Calculated properties

Task: estimate the GGA-PBEsol result for Cr2In in I4/mmm.
Answer: volume per atom 14 A^3/atom

Task: estimate the rigid-ion Morse (force field) result for Al2ZnO4 spinel in Fd-3m.
Answer: volume per atom 9 A^3/atom
Experimentally, it has a volume of 9.46 Å³/atom (diffraction).

Task: estimate the PET-OMat-S (machine-learned potential) result for Ta4Co8Al3Ag in I4/mmm.
Answer: volume per atom 13 A^3/atom

Task: estimate the GGA-PBE result for Hf2Nb4B5 in C2.
Answer: volume per atom 14 A^3/atom

Task: estimate the MACE-MPA-0 (machine-learned potential) result for Li in Fm-3m.
Answer: volume per atom 20 A^3/atom
Experiment gives it a volume of 21.35 Å³/atom (diffraction).

Q: What does GGA-PBE give for tetragonal strontium titanate?
A: The volume per atom is 12 A^3/atom.
Experiment gives it a volume of 11.84 Å³/atom (diffraction).

Q: What does vdW-DF2 give for TaVNb2O10 in Pm (remark: doubtful: it relaxed to a cell whose proportions differ from the given one's by over 8%)?
A: The volume per atom is 17 A^3/atom.

Task: estimate the GGA-PBE result for Ta3CP2 in R32.
Answer: volume per atom 15 A^3/atom